Calculated properties

GeCSi6 in Cm / GFN1-xTB (tight binding) / volume: 19.6 Å^3/atom
hexagonal Ni2HgPb in P-6m2 / DFT (PBE) / volume: 18.5 Å^3/atom
Sb4Se3Te3 in Pm / MACE-MPA-0+D3(BJ) (machine-learned potential) / volume: 28.7 Å^3/atom
Sn12Si7Ge in Pm / DFT (PBEsol) / volume: 28.6 Å^3/atom
Pb2CGe in R3m / PET-MAD-S 1.6 (machine-learned potential) / volume: 25.3 Å^3/atom
rhombohedral CdCl2 in R-3m / PBE+D4 / volume: 25.1 Å^3/atom; vs experimental value: volume = 24.94 Å³/atom (diffraction)
4H-ZnS / SevenNet-l3i5 (machine-learned potential) / volume: 20.3 Å^3/atom; vs experimental value: volume = 19.81 Å³/atom (4-layer polytype, diffraction)
Ga in Cmce / MACE-MPA-0 (machine-learned potential) / volume: 20.2 Å^3/atom; vs experimental value: volume = 19.59 Å³/atom (diffraction)
Cd2HgZn3Se3Te3 in P31m / Stillinger-Weber (force field) / volume: 27.8 Å^3/atom
monoclinic KAgSb2S4 in C2 / MACE-MPA-0 (machine-learned potential) / volume: 29.5 Å^3/atom
tetragonal B2AlN3 in I-4m2 / DFT (PBE) / volume: 7.4 Å^3/atom
triclinic Y2TaNbO8 in P1 / MACE-MPA-0 (machine-learned potential) / volume: 12.4 Å^3/atom
monoclinic Mo4S3Te5 in Pm / PBE+D3(BJ) / volume: 22.2 Å^3/atom
tetragonal Ag7Au5In2Sn2 in I-42m / DFT (LDA) / volume: 17.6 Å^3/atom
orthorhombic Cd3CoSe3S in Amm2 / PET-OMat-S (machine-learned potential) / volume: 26.6 Å^3/atom
gamma′-Cu3Al / PET-OMat-S (machine-learned potential) / volume: 12.4 Å^3/atom
orthorhombic Mg4S3Te in Amm2 / DFT (PBE) / volume: 25.6 Å^3/atom
tetragonal HfZrN2 in P4/mmm / DFT (PBE) / volume: 11.9 Å^3/atom
tetragonal BSbO4 in I41/amd / r²SCAN+D3(BJ)-ATM / volume: 8.9 Å^3/atom
monoclinic ScInGe2O7 in C2 / DFT (r2SCAN) / volume: 12.7 Å^3/atom
YScGaAl3N6 in C2 / r²SCAN+rVV10 / volume: 10.0 Å^3/atom
Bi5SbNi6 in R32 / SevenNet-l3i5 (machine-learned potential) / volume: 19.4 Å^3/atom
monoclinic SnSeS in P2/m / PET-OMAD-S+D3(BJ) (machine-learned potential) (remark: doubtful: it relaxed to a cell whose proportions differ from the given one's by over 8%) / volume: 22.4 Å^3/atom
monoclinic TaW2NbC3 in Cm / DFT (PBEsol) / volume: 11.6 Å^3/atom